DFT results

formula	symmetry	system	method	remark	result	observed
Pb2SnTiO6	Pmm2, no. 25	-	DFT (PBE)	without LO-TO splitting	ω_max(Γ) 772 cm-1	-
HfZr6CN6	Cm	-0.75% biaxial strain in the (100) plane	DFT (LDA)	-	longest Hf bond length in the first coordination shell 2.250 angstrom; perpendicular strain ε_⊥ along the (100) normal 0.438 %	-
Ga2NP	P3m1, no. 156	-	DFT (PBE)	-	DOS near E_F (about ±0.2 eV) 0.083 states/eV per atom; shear modulus (VRH average) 54.12 GPa; polycrystalline Young's modulus (Hill) 137.7 GPa; second-order elastic constant C11 164.5 GPa; second-order elastic constant C12 72.27 GPa; second-order elastic constant C13 50.74 GPa	-
Ca2HfNbO6	P4/mmm, no. 123	-	DFT (PBE)	-	DOS near E_F (about ±0.2 eV) 0.241 states/eV per atom	-
CsMn2P2	I4/mmm, no. 139	-1.6% biaxial strain in the (001) plane	MACE-MPA-0 (machine-learned potential)	-	V/N 21.0 Å3/atom	unstrained CsMn2P2 (I4/mmm): volume 23.87 Å³/atom (diffraction)
HfTiGeSi3	C2, no. 5	-1.6% biaxial strain in the (010) plane	DFT (PBE)	-	DOS near E_F (about ±0.2 eV) 0.336 states/eV per atom; total energy per atom referenced to zero strain 10.46 meV per atom; mean in-plane stress (negative in compression) -6.755 GPa	-
antimony(III) telluride (Sb2Te3)	R-3m, no. 166	-3% biaxial strain in the (0001) plane	PBE+D3(BJ)	-	lattice constant a 4.144 angstrom; lattice constant c 30.83 angstrom; theoretical density 6.806 g/cc; nearest-neighbor distance averaged over all atoms 3.010 angstrom; smallest first-neighbour distance of antimony 2.981 angstrom; longest Sb bond length in the first coordination shell 3.128 angstrom	unstrained Sb2Te3 (R-3m): density 6.44 g/cm³ (298 K); unstrained Sb2Te3 (tetradymite type, R-3m): a = 4.25, c = 30.4 Å (hexagonal axes)
NiAl7	Cmmm, no. 65	-	EAM (force field)	without LO-TO splitting	ω_max(Γ) 352 cm-1	-
WMoS2Se2	P3m1, no. 156	+1% uniaxial strain along [11-20]	DFT (LDA)	-	V/N 18.4 Å3/atom	-
HfTaC2	R-3m, no. 166	-	DFT (r2SCAN)	-	DOS near E_F (about ±0.2 eV) 0.199 states/eV per atom	-
calcite-type sodium nitrate	-	-	DFT (PBEsol)	-	conduction-band effective mass 2.36 m₀	-
Sn3AlN	Pm-3m, no. 221	-	PET-OMat-S (machine-learned potential)	without LO-TO splitting	ω_max(Γ) 107 cm-1	-